Simulation summary

At the LDA level, Mn3Fe3Sn2 in P-6m2 shows a formation energy per atom of 0.10 eV per atom. At the PBEsol level, MgMnC2O6 in R-3 shows a mass density of 3.417 g/cm3, a ⟨d_NN⟩ of 1.459 Å, a lattice parameter a of 4.701 Å, a lattice constant c of 15.18 Å and an average nearest-neighbor distance at the 6-coordinate Mg site of 2.096 Å. According to PBE, Pb4MoWCr2O12 in I4/mmm (remark: not the ground state; doubtful) has a magnetization M of 0.23 Bohr magnetons per atom. According to MACE-MPA-0 (machine-learned potential), Ni3Au in Imm2 (+1.5% biaxial strain in the (010) plane, other dimensions held) has an E(ε) − E(0) of 6.831 meV/atom and a mean in-plane stress (negative in compression) of 5.439 GPa. According to HSE06, Pb3SnSe4 in P4/mmm ([110] axis strained uniaxially by +2.4%) has a calculated band-gap energy of 0.44 eV. At the WC level, CaMgF4 in P4/mmm (-1% biaxial strain in the (100) plane) shows a calculated band-gap energy of 6.17 eV. At the HSE06@PBE level, InGaSTe in Pmn21 shows a calculated lowest direct band-gap energy E_dir of 1.540 eV. At the PBEsol level, MgZnO2 in Pmc21 ([100] axis strained uniaxially by +0.8%) shows a lattice parameter a of 3.299 Å, a cell length b of 5.594 Å, a lattice constant c of 5.149 Å, a mass density of 4.253 g/cm3, a ⟨d_NN⟩ of 1.970 Å and a shortest O–neighbor distance in the first coordination shell of 1.965 Å. At the r2SCAN+rVV10 level, VPt3Se8 in P2/m (remark: doubtful: it includes the strain energy of another functional's geometry) shows a formation energy per atom of -0.51 eV per atom. At the HSEsol level, a sheet of ScSbSe2Te (+2% biaxial strain in its plane) (remark: doubtful) shows a conduction band minimum below the vacuum level of 5.07 eV. At the rSCAN level, H4NiO2Cl2 in C2/m shows a magnetization M of 0.22 Bohr magnetons per atom. At the PBE level, an atomically thin sheet of BiSbSeTe2 shows a formation energy per atom of -0.23 eV per atom. At the PBEsol level, MoSn3S8 in R-3m shows a calculated band-gap energy of 0.00 eV. According to PBE, Nb2Ta3C5 in C2/m has a formation energy per atom of -0.65 eV per atom. At the r2SCAN level, NaLiNb2O6 in R3 shows a calculated lowest direct band-gap energy E_dir of 3.579 eV. At the GFN1-xTB (tight binding) level, 2H-WSe2 shows a direction-averaged hole mass m_h (harmonic mean) of 0.771 mₑ. In experiments on WSe2 (single layer, P63/mmc), the hole mass is 0.54 m_e (monolayer, film, ARPES). At the GFN1-xTB (tight binding) level, hcp Ru in P63/mmc (-2.4% biaxial strain in the (10-10) plane) shows an E(ε) − E(0) of 25.43 meV/atom and a mean in-plane stress (negative in compression) of -13.49 GPa. According to PBE, KS in P-62m has a CBM effective mass of 0.52 mₑ. According to MACE-MPA-0 (machine-learned potential), ScNbO4 in Cmmm ([100] axis strained uniaxially by +1.5%) has a volume of 12.4 Å³ per atom. At the PBE level, InGa2Al3P6 in P31m shows an ε_s of 11.7. At the PBE level, CeNi4Cd in F-43m shows a volume of 14.8 Å³ per atom. As measured, it has a volume of 14.72 Å³/atom (diffraction). According to PBE, GaAlAsSb in Pmm2 ((001) plane strained biaxially by -3%, remaining dimensions unchanged) has an E(ε) − E(0) of 20.52 meV/atom and a mean in-plane stress (negative in compression) of -4.294 GPa. At the LDA level, TiSnS4 in I-4 ([001] axis strained uniaxially by -1.5%) (remark: doubtful) shows a mean high-frequency relative permittivity of 8.231. At the SevenNet-0 (machine-learned potential) level, α-Sn in Fd-3m shows a volume of 36.6 Å³ per atom. Measurements on Sn (Fd-3m) find a volume of 34.19 Å³/atom (diffraction). According to rev-vdW-DF2, GaB5N3P3 in P3m1 has a density of states within about 0.4 eV of the Fermi energy of 0.269 states/eV per atom. According to EAM (force field), antifluorite Mg2Pb (remark: without LO-TO splitting) has an ω_max(Γ) of 158 1/cm. According to rev-vdW-DF2, PbGe3S2Se2 in Imm2 has a mass density of 5.710 g/cm3, a ⟨d_NN⟩ of 2.623 Å, a lattice parameter a of 5.677 Å, a cell length b of 5.718 Å, a lattice constant c of 11.59 Å and an average nearest-neighbor distance at the 6-coordinate Pb site of 2.943 Å. At the PET-OMat-S+D3(BJ) (machine-learned potential) level, CaCdBr4 in P2/m shows a bulk elastic modulus of 17 GPa. According to LDA, an atomically thin sheet of GaTe has an ionization energy of 5.47 eV. According to LDA, Ti2VCu3 in P3m1 has a volume of 12.7 Å³ per atom. At the PBEsol level, α-GeTe in R3m (biaxial ε_∥ = -1%, (0001) plane) shows a volume of 25.7 Å³ per atom. Experimentally, unstrained GeTe (Fm-3m) has a volume of 27.16 Å³/atom (diffraction). At the SevenNet-0 (machine-learned potential) level, B20 NiSi in P213 (-1.5% uniaxial strain along [110]) shows a volume of 11.5 Å³ per atom. In experiments on unstrained NiSi (Pnma), the volume is 12.15 Å³/atom (diffraction).